ScGaAl2N4 [P3m1] (-1% uniaxial strain along [0001]) was studied in PBEsol on HSE06 bands with spin–orbit coupling, where its electron mobility at 300 K (mean over directions) equals 44.98 cm²/(V s), its electron mobility at 300 K (along the stress) equals 0.165 cm²/(V s), its electron mobility at 300 K (across the stress, on average) equals 67.38 cm²/(V s), its hole mobility at 300 K (mean over directions) equals 19.61 cm²/(V s), its hole mobility at 300 K (along the stress) equals 0.081 cm²/(V s) and its hole mobility at 300 K (across the stress, on average) equals 29.38 cm²/(V s).
hexagonal TiN (titanium(III) nitride) [P6₃/mmc, hexagonal] was studied in r2SCAN, where its volume equals 9.8 Å³/atom. Experimentally, TiN (Fm-3m) has a volume of 9.51 Å³/atom (diffraction).